Compound & Space group & Case & Theory & Remark & Theoretical electronic band gap [eV] & lab value \\
\hline
C$_{5}$HfZr$_{4}$ & I4/m & - & r2SCAN & - & 0.00 & - \\
C$_{5}$HfZr$_{5}$ & C2/m & - & r2SCAN & - & 0.00 & - \\
CsPPbS$_{4}$ & Pnma & - & HSE06 & - & 3.20 & - \\
Mg$_{3}$S$_{4}$Zn & P$\bar{4}$3m & - & HSEsol & - & 4.03 & - \\
NbO$_{8}$V$_{3}$ & Amm2 & - & HSE06 & - & 1.97 & - \\
Bi$_{4}$O$_{7}$ & P$\bar{1}$ & - & HSE06 & - & 2.40 & band gap 1.89 eV (optical gap quoted from earlier work) \\
NaBa2ReO6 & I4/m & - & HSE06 & - & 3.37 & - \\
GaTaO$_{4}$ (gallium tantalate) & I4$_{1}$md & - & r2SCAN+U & - & 2.94 & GaTaO4 (P2/c): band gap 4.61 eV (powder, diffuse reflectance) \\
CSi$_{7}$ & P$\bar{4}$3m & - & HSE06 & - & 0.20 & - \\
Ag$_{2}$GeS$_{2}$Se & Cc & - & r2SCAN & - & 0.59 & - \\
Ba$_{2}$O$_{5}$Sc$_{2}$ & Pbam & - & PBE0 & - & 4.90 & - \\
Sc2Se3 & Fddd & - & HSE06 & - & 1.46 & band gap 2.13 eV \\
BaSrCeBiO$_{6}$ & P$\bar{1}$, no. 2 & - & r2SCAN+rVV10 & - & 0.63 & - \\
orthorhombic indium monosulfide & Pnnm & - & r2SCAN+rVV10 & - & 1.48 & band gap 1.9 eV (orthorhombic) \\
TlI-type tin monosulfide & - & - & r2SCAN+rVV10 & - & 0.30 & SnS (α, herzenbergite): band gap 1.1 eV (bulk) \\
As$_{2}$Cd$_{2}$ISb & C2/c & - & r2SCAN+rVV10 & - & 1.38 & - \\
Cr$_{2}$K$_{2}$MnSe$_{6}$ & C2/m & - & r2SCAN & - & 0.45 & - \\
Cd$_{6}$InSr$_{2}$ & Cmcm & - & r2SCAN & - & 0.00 & - \\
HfSe$_{4}$Ti & P2/m & - & r2SCAN+rVV10 & without spin-orbit coupling & 0.06 & - \\
BLaN$_{2}$ & P$\bar{1}$ & start: r²SCAN & GW (G0W0 from r2SCAN) & - & 3.61 & - \\
Br$_{2}$PtTe & P$\bar{1}$ & start: r²SCAN & GW (G0W0 from r2SCAN) & - & 1.34 & - \\
Ba3Fe2O6 & I4/mmm & - & HSE06 & - & 2.99 & - \\
OsSn & P213 & - & HSE06 & - & 0.59 & - \\
BaMg$_{4}$Si$_{2}$ & Cmmm & - & r2SCAN & - & 0.00 & - \\
Sr3Hf2O7 & Ccce & - & HSE06 & - & 5.69 & - \\
Ca$_{5}$N$_{5}$Ta & Pbcm & - & HSE06 & - & 2.51 & - \\
PbBi$_{2}$Nb$_{2}$O$_{9}$ (lead bismuth niobate) & Cmc2$_{1}$ & - & HSE06 & - & 3.45 & optical gap 2.88 eV (at an unstated temperature, by diffuse reflectance, on a powder) \\
Ba$_{2}$La$_{2}$Se$_{5}$ & Cmce & - & DD-r2SCANH with spin-orbit coupling & - & 2.45 & - \\
CeGaSbO6 & P312 & - & r2SCAN & - & 1.85 & - \\
Ba$_{2}$Cu$_{2}$La$_{3}$NdO$_{10}$ & Amm2 & - & HSE06 & 4f levels left out & 3.58 & - \\
rhombohedral AgCdF₃ & #161 & - & TASK & - & 3.00 & - \\
ReBe2 & P63/mmc & - & r2SCAN & - & 0.00 & - \\